Computed values

[LDA] PdReS4 in P2/m: volume per atom = 16 Å^3/atom
[SCAN] cubic BaTiO3 in Pm-3m, -1.2% biaxial strain in the (001) plane: calculated band gap E_g = 2.1 eV [experimental value: unstrained BaTiO3 (Pm-3m): band gap = 3.41 eV (thermal gap from high-temperature equilibrium conductivity (above 600 C), conductivity minimum vs PO2)]
[PBEsol] IrCo2 in P-3m1, at 10 GPa (remark: not the ground state): volume per atom = 12 Å^3/atom
[PBEsol] MgZn3O4 in P3m1, #156, (11-20) plane strained biaxially by -3.6%: cell parameter a = 3.201 Å, c lattice constant = 19.98 Å, density = 5.133 g cm⁻³, mean distance to the closest neighbouring atom = 1.957 Å, shortest Zn–X distance (X in the first shell) = 1.959 Å, longest Zn–neighbour distance in the first coordination sphere = 1.980 Å
[PBE] gamma-cesium lead chloride: calculated band gap E_g = 3.3 eV
[r2SCAN] In2Bi in P6/mmm, #191: average Fermi velocity = 10.35 10⁵ m/s
[PET-OMat-S (machine-learned potential)] AuCu3-type YIn3 in Pm-3m, #221: volume per atom = 25 Å^3/atom [experimental value: volume = 24.33 Å³/atom (diffraction)]
[PET-OMat-S+D3(BJ) (machine-learned potential)] InB3N4 in Imm2: softest optical mode frequency at q = 0 (negative if unstable) = -306.9 cm-1
[GFN1-xTB (tight binding)] zinc-blende SiSn: E − E(R3m) = -4.47 meV atom⁻¹
[PBEsol] HfSi5N8 in Pm, +3.6% biaxial strain in the (001) plane: longest N–neighbour distance in the first coordination sphere = 1.838 Å, relative change in the (001) interplanar spacing = -2.873 %
[PET-OMAD-S (machine-learned potential)] BaSnS3 in P6_3/mmc, #194: volume per atom = 25 Å^3/atom
[PBEsol] high-temperature trivanadium pentoxide, (001) plane strained biaxially by -2%: mean density of states in a window of roughly ±0.4 eV centred on E_F = 0.664 states/eV per atom, spin polarization near E_F = 66.81 %, largest atomic spin magnetic moment = 1.518 Bohr magnetons, mean in-plane stress (negative in compression) = -4.939 GPa [experimental value: unstrained V3O5 (P2/c): ordered moment = 0.67 μB (for V, 1.5 K, neutron powder diffraction)]
[MACE-MPA-0 (machine-learned potential)] CoPdPt in P3m1, #156: elastic tensor component C44 = 69.92 GPa, Poisson's ratio (Hill) = 0.330, longitudinal wave velocity of the polycrystalline aggregate = 4.747 km/s, transverse wave speed c_T in a polycrystalline solid = 2.392 km/s, θ_D from the mean sound velocity = 328.7 K
[PBE0] tin dioxide in P4_2/nmc, #137: calculated E_g^dir = 3.513 eV [experimental value: SnO2 (P42/mnm): band gap = 3.6 eV (300 K, optical)]
[PBE] PbSiC2 in P3m1, #156, (0001) plane strained biaxially by -3%: volume per atom = 14 Å^3/atom
[PET-OMat-S (machine-learned potential)] epsilon-cobalt monosilicide, -3% strain along the [001] axis, no transverse cell relaxation: E_strain = 12.26 meV atom⁻¹, tension-positive uniaxial stress = -12.66 GPa
[PBE] C2SiN4 in Cc, #9, applied [010]–[001] shear of +2.25%: mean distance to the closest neighbouring atom = 1.451 Å, shortest N–X distance (X in the first shell) = 1.301 Å, longest N–neighbour distance in the first coordination sphere = 1.585 Å
[vdW-DF-cx] PtCu3 in Pm-3m: volume per atom = 12 Å^3/atom
[PBE] 6H-SiC in P63mc, +0.5% biaxial strain in the (0001) plane: m_e* = 0.48 mₑ [experimental value: unstrained SiC (6H, P63mc): electron mass = 0.69 m_e]
[PBE+D4] InAl3PAs3 in Pm, -0.8% uniaxial strain along [001]: calculated E_g^dir = 1.290 eV
[LDA] indium suboxide in Pn-3m, #224: density = 6.633 g cm⁻³, mean distance to the closest neighbouring atom = 2.153 Å, cell parameter a = 4.973 Å, ⟨d_NN⟩ (In site, 2-fold coordination) = 2.153 Å [experimental value: In2O (phase not stated): density = 6.99 g/cm³]
[PBEsol] LuCu2Li in Fm-3m, #225: mean density of states in a window of roughly ±0.2 eV centred on E_F = 0.675 states/eV per atom, average Fermi velocity = 5.437 10⁵ m/s, G_H = 3.08 GPa, Young's modulus E in the Hill approximation = 9.12 GPa, elastic tensor component C11 = 79.00 GPa, elastic tensor component C12 = 65.13 GPa
[PBE] HfNbN2 in P-6m2, #187: E_f = -1.4 eV/atom
[PET-OMat-S (machine-learned potential)] Ta4InAlC2 in P-6m2: volume per atom = 15 Å^3/atom